Crystal & Symmetry & System & Method & Remark & Result & experimental value \\
\hline
CP$_2$OSe$_2$ & P2$_1$2$_1$2$_1$ & - & MS1 & - & strong optical absorption onset E$_{onset}$ at 10 μm⁻¹ 1.435 eV; optical reflectivity at a wavelength of 589 nm 19.67 %; real part of the complex refractive index at 589 nm 2.346; Im(ñ) at 589 nm 0.697; real part of the complex refractive index at 193 nm 1.919; Im(ñ) at 193 nm 1.018 & - \\
kesterite-type copper zinc silicon sulfide & - & at the lattice parameters of Cu2ZnGeS4 & HSE12s & - & elastic stiffness constant C$_{13}$ 51.77 GPa; elastic stiffness constant C$_{33}$ 99.91 GPa; elastic stiffness constant C$_{44}$ 47.92 GPa; Poisson's ratio (Hill) 0.272; longitudinal sound velocity v$_l$ (polycrystalline) 5.431 km/s; speed of sound (shear waves, polycrystal) 3.039 km/s & - \\
EuAuBi & P6$_3$/mmc & - & r2SCAN & - & V/N 28.4 Å³ per atom & - \\
Ti$_3$Sn & Pm$\bar{3}$m & (001) biaxial strain, ε$_∥$ = +1.6%, ε$_⊥$ = 0 & r2SCAN & - & average v$_F$ 1.809 10⁵ m/s; energy relative to the unstrained structure 7.114 meV atom⁻¹; average in-plane normal stress (+ tensile, − compressive) 3.799 GPa & - \\
TaW$_5$ & C2/m & - & PBEsol & - & ΔE$_f$ -0.07 eV per atom & - \\
MnSe & P$\bar{3}$m1 & -2% biaxial strain parallel to (0001) & r2SCAN+rVV10 & - & strong optical absorption onset E$_{onset}$ at 10 μm⁻¹ 2.454 eV; optical reflectivity at a wavelength of 589 nm 26.54 %; real part of the complex refractive index at 589 nm 3.108; Im(ñ) at 589 nm 0.221; real part of the complex refractive index at 193 nm 2.394; Im(ñ) at 193 nm 1.463 & unstrained MnSe (Fm-3m): refractive index 3.12 (at 589 nm) \\
C$_4$H$_4$GaI$_3$N$_2$ & P$\bar{1}$ & -1.6% biaxial strain parallel to (001) & HSE06+D3(BJ) & - & calculated minimum direct energy gap 3.306 eV & - \\
Al$_4$SiC$_4$ & P6$_3$mc & - & LAK & doubtful: it includes the strain energy of another functional's geometry & ΔE$_f$ -0.18 eV per atom & - \\
anatase TiO2 & I41/amd & -1% biaxial strain in the (001) plane & r2SCAN & - & V/N 11.4 Å³ per atom & unstrained TiO2 (I41/amd): volume 11.36 Å³/atom (diffraction) \\
Cu$_3$CS$_4$ & I$\bar{4}$2m & uniaxial strain ε = +0.5% along [001] & r2SCAN & - & cell parameter a 5.016 Å; cell length c 9.764 Å; mass density 4.473 g/cc; ⟨d$_{NN}$⟩ 2.013 Å; shortest S–neighbor distance in the first coordination shell 1.861 Å; longest S bond length in the first coordination shell 1.861 Å & - \\
AlSiO3 & P-31m & - & QSGW & - & calculated band gap 9.02 eV & - \\
PdIn$_5$ & P4/mmm & uniaxial strain ε = -1.5% along [110] & PBEsol & - & density of states within about 0.2 eV of the Fermi energy 0.382 states/eV per atom; energy relative to the unstrained structure 0.815 meV atom⁻¹; uniaxial stress σ (positive in tension) -0.699 GPa & - \\
LiMnBi & P4/nmm & - & r2SCAN & not the ground state & elastic stiffness constant C$_{13}$ 20.40 GPa; elastic stiffness constant C$_{33}$ 50.98 GPa; elastic stiffness constant C$_{44}$ 21.57 GPa; highest spin moment of any atom 4.626 μ_B; μ$_{orb}$ of the most magnetic element 0.037 μ_B; Poisson's ratio (Hill) 0.246 & - \\
LaFBr2 & P63/mmc & on the lattice of LaFI2 & DD-PBE0 & - & calculated minimum direct energy gap 6.694 eV & - \\
Nb$_8$Ru & I4/mmm & - & GFN1-xTB (tight binding) & - & V/N 18.3 Å³ per atom & - \\
Cs$_3$Cl$_2$Br & P$\bar{6}$m2 & - & HSE06@PBE & - & calculated band gap 5.70 eV & - \\